How well do first-principles methods describe H2Si2O3 (R-3)?

Density. Calculations give 2.06 g/cm³ with r2SCAN+D4, 2.09 g/cm³ with r2SCAN+rVV10 and 2.108 g/cm³ with r2SCAN+D3(BJ). Measurements give 1.88 g/cm³ (293 K).

Volume. Calculations give 11.54 Å³/atom with PET-OMAD-S+D3(BJ) (machine-learned potential), 12.44 Å³/atom with rev-vdW-DF2, 11.95 Å³/atom with r2SCAN+D3(BJ), 12.23 Å³/atom with r2SCAN+D4 and 12.08 Å³/atom with r2SCAN+rVV10. Experiment gives 12.80 Å³/atom (29 K, diffraction).

Lattice constant a. Calculations give 8.862 Å with r2SCAN+D3(BJ). In the lab it is 9.047 Å (single crystal, 100 K, single-crystal X-ray diffraction).

Lattice constant c. Calculations give 14.76 Å with r2SCAN+D3(BJ). Experiment gives 15.162 Å (single crystal, 100 K, single-crystal X-ray diffraction), 15.357 Å (diffraction) and 15.149 Å (29 K, diffraction).